DFT results

Crystal  Space group  System  experiment  Functional  Remark  Result
Fe  Im-3m  no spin  -  DFT-LDA  doubtful  total energy with respect to the ferromagnetically initialised solution 245.4 meV per Fe atom
tetragonal HfNbO8VZr  I-4, no. 82  P = 1.5 GPa  -  r2SCAN meta-GGA  -  net magnetization 0.17 Bohr magnetons per atom
stishovite (silicon(IV) oxide)  -  -1.2% axial strain in the [110] direction  unstrained SiO2 (P42/mnm): highest zone-centre phonon 966.2 cm⁻¹ (Raman)  GGA-PBE  without LO-TO splitting  highest optical phonon frequency at Γ 919 cm-1
CrHfN2  P4/mmm  -  -  GGA-PBE  without LO-TO splitting  highest optical phonon frequency at Γ 540 cm-1
hexagonal BGaN2  P-6m2, no. 187  -  -  DFT-LDA  -  bulk modulus B 113 GPa
hexagonal MoS4Ti  P-6m2, no. 187  P = 6 GPa  -  PBE+D3(BJ)  -  relative change in volume ΔV/V0 -8.494 %
trigonal CoNi2Si6  P-3m1, no. 164  -  -  SevenNet-l3i5 (machine-learned potential)  -  atomic volume 13.1 A^3/atom
monoclinic S3SnTeW  P2_1/m, no. 11  -  -  vdW-DF-C09  -  ΔEf -0.49 eV atom⁻¹
half-Heusler yttrium platinum bismuth  -  +1.6% axial strain in the [001] direction  -  r2SCAN meta-GGA  without LO-TO splitting  highest optical phonon frequency at Γ 162 cm-1
Ge2ZrTiO6  P4mm  -  -  MACE-MPA-0 (machine-learned potential)  without LO-TO splitting  highest optical phonon frequency at Γ 829 cm-1
Cs6OBr4  R-3c  -0.75% biaxial strain in the (10-10) plane  -  GGA-PBEsol  -  atomic volume 41.2 A^3/atom
tetragonal HfO4Sn  P-4m2, no. 115  -  -  GGA-PBE  -  lowest zone-center optical phonon frequency (negative if imaginary) 40.98 cm-1; average electronic part of the relative permittivity 5.259; n∞ (orientational average) 2.293
monoclinic Ba2O9SrTi3  Pm, no. 6  under biaxial strain of +1.2% in the (001) plane  -  r2SCAN meta-GGA  -  atomic volume 12.7 A^3/atom
ZnCl2 (zinc(II) chloride)  -  nanosheet  -  LAK  -  ionization potential (IP) 8.39 eV
trigonal MoS2Se2W  P3m1, no. 156  under biaxial strain of +2.4% in the (0001) plane  -  GFN1-xTB (tight binding)  without LO-TO splitting  highest optical phonon frequency at Γ 407 cm-1
monoclinic Ru5Ta3W2  P2/m, no. 10  under biaxial strain of -1% in the (001) plane  -  GGA-PBEsol  -  DOS near EF (about ±0.2 eV) 0.641 states/eV per atom
hexagonal Ag3In3Mg2  P-6m2, no. 187  -  -  DFT-LDA  -  bulk modulus B 78 GPa
monoclinic N6Sc5Y  P2/m, no. 10  -  -  SevenNet-l3i5+D3(BJ) (machine-learned potential)  without LO-TO splitting  highest optical phonon frequency at Γ 659 cm-1
theta-Al2Cu  I4/mcm, no. 140  under biaxial strain of +2% in the (001) plane  -  optB86b-vdW  doubtful: the k-mesh, or the interpolation on it, may be too coarse  DOS near EF (about ±0.2 eV) 0.325 states/eV per atom
rutile-type zirconium(IV) oxide  P4_2/mnm, no. 136  -  ZrO2 (P21/c): volume 11.70 Å³/atom (diffraction)  DFT-LDA  -  atomic volume 12.4 A^3/atom
hexagonal NbS4V  P-6m2, no. 187  -  -  PBE+D3(BJ)  -  net magnetization 0.16 Bohr magnetons per atom
rhombohedral Cd5S4Se  R3m, no. 160  +1.6% biaxial strain in (10-10), no Poisson relaxation  -  GGA-PBEsol  doubtful: the differences between the cells may be largely numerical noise or rounding  harmonic mean of the directional hole effective masses 0.282 mₑ
CsCl-type AgMg  -  +1.5% axial strain in the [110] direction  -  EAM (force field)  without LO-TO splitting  highest optical phonon frequency at Γ 241 cm-1
Zr4S3Se4Te  Cm  on the lattice of Mo4S3Se4Te  -  PBE+D3(BJ)  -  DOS near EF (about ±0.4 eV) 0.633 states/eV per atom